crystal & symmetry & theory & volume [Å³/atom] & experiment \\
\hline
Ca4MgSe5 & I4/m & DFT (r2SCAN) & 25.0 & - \\
AlCuZn2Zr2 & C2/m & DFT (r2SCAN) & 16.4 & - \\
Mg3NaO6Sb & C2 & DFT (r2SCAN) & 10.9 & - \\
Al2S5Sr2 & Cmcm & hybrid DFT (HSE06) & 25.3 & - \\
Cs2F2GdH4Na & Imm2 & r²SCAN+rVV10 & 19.1 & - \\
Cs6Ga17Ge4As13 & F-43m & r²SCAN+rVV10 & 24.3 & - \\
Ge4Mn3NiO16 & Immm & r²SCAN+U & 9.2 & - \\
FLi3O8Tc2 & Pnma & r²SCAN+rVV10 & 13.0 & - \\
Ba3BeO5 & Pmma & DFT (r2SCAN) & 17.3 & - \\
Cd3Na14O20Sb4 & P-1 & DFT (r2SCAN) & 12.3 & - \\
Ge5Pr2Ru3 & P4/mnc & DFT-PBEsol & 17.8 & volume 17.77 Å³/atom (298 K, diffraction) \\
SrAl2Si4S12 & P4/mcc & r²SCAN+rVV10 & 25.0 & - \\
LiSc2Te4 & R-3m & r²SCAN+rVV10 & 27.8 & - \\
Na2Se2Zn & Ibam & r²SCAN+rVV10 & 23.1 & - \\
GaIr8Si3Zn4 & Pm-3m & DFT (r2SCAN) & 13.2 & - \\
MgMoS4 & P-42m & vdW-DF3-opt2 & 25.4 & - \\